Calculated properties

- Ba2InBiO6 (P4/mmm), P4/mmm order with 33% unlike pairs: r²SCAN density 7.500 g/cm³, mean distance to the nearest neighbour 2.255 Å
- hafnium pentatelluride (Cmcm), +3% axial strain along [001] at fixed cross-section: r2SCAN+D3(BJ) uniaxial stress, positive in tension 1.895 GPa
- V2Ir3Zn (P4/mmm): r²SCAN volume 14 Å³ per atom
- AgCuAl2S4 (I-42m), (001) plane strained biaxially by +0.5%: MS1 mean electron effective mass 0.25 electron masses
- Pu4As3P (Pm-3m), (001) plane strained biaxially by +0.5%: HSE calculated band gap 0.0 eV
- Li2NaTaSe2S2 (Fmm2): HSE density 3.625 g/cm³, mean distance to the nearest neighbour 2.428 Å, lattice constant a 8.788 Å, lattice constant b 8.842 Å, lattice constant c 10.38 Å, mean distance from the Na site to its 4 nearest neighbours 2.855 Å
- TiCr2TaC2 (P63/mmc): r²SCAN calculated band gap 0.0 eV
- Cu3AgGe2S4Se2 (P1): PET-OMat-S (machine-learned potential) lowest optical phonon at the zone centre (negative if imaginary) 40.75 cm⁻¹
- CdBe2S2Se (R3m): r²SCAN elastic Debye temperature 372.7 K
- ZnGaF5 (Immm), +3% axial strain along [100] at fixed cross-section: PBEsol+D3(BJ) calculated band gap 3.9 eV
- Co6PtGe4 (P3m1), (0001) plane strained biaxially by +3%: GGA-PBEsol volume 13 Å³ per atom
- disodium selenate (Cmcm), +0.75% uniaxial deformation along [010]: GGA-PBEsol volume 14 Å³ per atom [measured: unstrained Na2SeO4 (Fddd): volume 13.94 Å³/atom (diffraction)]
- SrCa3Pt2Pd (R3m), ordered R3m structure with 25% unlike-atom pairs: r2SCAN+SOC (remark: doubtful: it includes the strain energy of another functional's geometry) energy relative to the R3m order with 50% unlike pairs 6.571 meV/atom
- Fe3Pt2PdNi6 (Pmm2): GGA-PBEsol density of states within about 0.4 eV of the Fermi level 0.942 states/eV per atom, spin polarisation near the Fermi level -57.29 %, largest spin moment on one atom 3.077 μB
- Ti2Pd2GaSb (Ama2): PET-OMat-S (machine-learned potential) bulk modulus 125 GPa
- C8H8Br4 (P21/c), at a pressure of 1.5 GPa: DD-PBE0 calculated smallest direct gap 5.551 eV